First-principles data

O3-NaCoO2 was studied in DFT (PBEsol) (remark: doubtful), where its ⟨ε∞⟩ equals 8.170 and its static refractive index n(0) averaged over directions equals 2.858.
Within MACE-MPA-0 (machine-learned potential), InN ((11-20)-plane biaxial strain: -2.25%) is found to have a strain energy Es of 9.555 meV atom⁻¹ and a mean in-plane stress (negative in compression) of -4.164 GPa.
W3MoSe2Te6 [Pm] (+0.5% biaxial strain in the (001) plane) was studied in PBE+D3(BJ), where its lattice parameter along the a axis equals 6.276 Å, its b equals 3.423 Å, its lattice constant c equals 13.20 Å, its mass per unit volume equals 9.202 g cm⁻³, its mean NN distance equals 2.647 Å and its shortest Te–neighbor distance in the first coordination shell equals 2.686 Å.
Within GFN1-xTB (tight binding), fluorite-type NiSi2 (-1.6% [001] uniaxial strain) is found to have a wavenumber of the lowest-lying optical phonon at the Brillouin zone centre (negative if imaginary) of 170.9 cm^-1.
Within DFT (PBEsol), monoclinic ordered NiGe0.5Si0.5 [P2_1/m] is found to have a lattice parameter along the a axis of 5.181 Å, a b of 3.414 Å, a lattice constant c of 5.643 Å, a mass per unit volume of 7.257 g cm⁻³, a mean NN distance of 2.291 Å and an interaxial angle β in the conventional cell of 90.07 deg.
monoclinic HfSn3S7Se [Pm] (+1% [100] uniaxial strain) was studied in PBE+D3(BJ), where its strain energy Es equals 0.707 meV atom⁻¹ and its uniaxial stress σ (positive in tension) equals 1.026 GPa.
Within SevenNet-l3i5 (machine-learned potential), cubic LiReO4 [Fd-3m] is found to have a shear modulus (VRH average) of 9.05 GPa, an E_Hill of 25.11 GPa, a Poisson's ratio (Voigt–Reuss–Hill average) of 0.388, a longitudinal sound velocity vl (polycrystalline) of 3.166 km s⁻¹, a transverse acoustic velocity vT in polycrystalline form of 1.355 km s⁻¹ and a Debye temperature from elastic constants of 187.2 K.
Within GFN1-xTB (tight binding), Pd is found to have a shear modulus (VRH average) of 8.47 GPa, an E_Hill of 24.93 GPa, a C11 of 151.0 GPa, a C12 of 148.5 GPa, a C44 of 22.57 GPa and a Poisson's ratio (Voigt–Reuss–Hill average) of 0.472. When it is measured, the shear modulus is 46 GPa, the Young's modulus is 123 GPa (polycrystal, 293 K), the C11 is 227.1 GPa (cubic, single crystal), the C12 is 176 GPa (cubic, single crystal, 298 K, adiabatic), the C44 is 71.7 GPa (single crystal, 300 K, adiabatic) and the Poisson's ratio is 0.39 (polycrystal, 295 K).